| compound | space group | system | functional | remark | result | measured |
|---|---|---|---|---|---|---|
| Co | Fm-3m | (110)-oriented surface, terminated by a half layer of Co, with Co beneath | DFT (r2SCAN) | - | surface energy per unit area 2.83 J m⁻² | Co (Fm-3m): mean surface energy 2.282 J/m² (high temperature, near melting point) |
| La4NiO8 | Cmmm | missing oxygen atom, Wyckoff position 4j (0, 0.31, 0.5), chemical potentials set by the decomposition products | r2SCAN with HSE06 band edges | further charges may be stable; By its imaginary polar vibration the perfect crystal would distort at 0 K, and these numbers are for the undistorted form | defect formation energy ΔH_D,q (q = +2, E_F = E_V) -1.58 eV; defect formation energy ΔH_D,q (q = +1, E_F = E_V) -0.48 eV | - |
| ScPd2Ga | Fm-3m | dilute Al solute | DFT (r2SCAN) | it replaces Ga; with a chemical potential of -0.79 eV for the replaced atom | heat of solution with respect to the pure elemental solute -1.14 eV | - |
| SrAg4Sb2 | R-3m | (10-14)-oriented surface, Ag-terminated, with Ag and SrSb2 beneath | DFT (r2SCAN) | - | surface energy per unit area 0.56 J m⁻² | - |
| Ba2SrAs4 | Fdd2 | Si on As's site, site 16b at 0.08 0 0.01 | r2SCAN+rVV10 with HSE06 band edges | - | photoluminescence linewidth at 300 K for recombination of a valence-band hole with the defect in charge state -1 0.25 eV | - |
| α-quartz SiO2 | - | carbon-for-oxygen substitution neighboring a carbon-for-oxygen substitution | DFT (r2SCAN) | - | metastable (1+/0) donor level above the valence band 1.26 eV | - |
| clathrate-I Si | - | (100)-oriented surface, terminated by 6 Si, with 2 Si beneath, from the bulk band edges | DFT (r2SCAN) | - | electron affinity (EA) 4.19 eV | Si (Fd-3m): electron affinity 3.83 eV ((100) face, angle-resolved UPS) |
| CuAlTeSe | Cc | fluorine-for-tellurium substitution | r2SCAN with HSE06 band edges | further charges may be stable | (1+/1-) transition level above the valence band 1.39 eV; (1+/1-) transition level below the conduction band 0.77 eV | - |
| Nb2RhPt | I4/mmm | (101)-oriented surface, terminated by a half layer of Rh, with Nb beneath | DFT (r2SCAN) | - | outward shift δz of outer Rh atoms with respect to mid-slab -0.22 angstrom | - |
| monoclinic HfO2 | P21/c | In on Hf's site next to Si on Hf's site | hybrid DFT (HSE06) | the host may rearrange around In_Hf–Si_Hf(+1) | E_bind for In_Hf^0 + Si_Hf^1+ -> (In_Hf–Si_Hf)^1+ (isolated defects minus complex) 0.63 eV | - |
| Ca3MgTe4 | Cmmm | (010)-oriented surface, CaMgTe2-terminated, with Ca2Te2 beneath, from the bulk band edges | r2SCAN+rVV10 | - | electron affinity (EA) 3.03 eV | - |
| α-V2O5 | - | molybdenum-for-vanadium substitution | r2SCAN+rVV10 with HSE06 band edges | further charges may be stable | (1+/0) donor level above the valence band 2.68 eV; (1+/0) donor level below the conduction band 0.58 eV | - |
| Zr2TiAl | Fm-3m | (111)-oriented surface, terminated by a half layer of Al, with Zr beneath | DFT (r2SCAN) | - | m_loc of the uppermost Ti sites 1.48 μ_B | - |
| Aurivillius-phase BaBi2Nb2O9 | - | (102)-oriented surface, NbO3-terminated, with Bi beneath, from the bulk band edges | hybrid DFT (HSE06) | - | electron affinity (EA) 2.42 eV | - |
| Li5TaO5 | C2/m | interstitial O | r2SCAN with HSE06 band edges | - | unpaired-spin count for q = +2 0.00; unpaired-spin count for q = +1 1; unpaired-spin count for q = 0 0.00; unpaired-spin count for q = -1 1; unpaired-spin count for q = -2 0.00 | - |
| B19 TiAu | - | (001)-oriented surface, Au-terminated, with Ti beneath | DFT (r2SCAN) | - | surface energy per unit area 1.58 J m⁻² | - |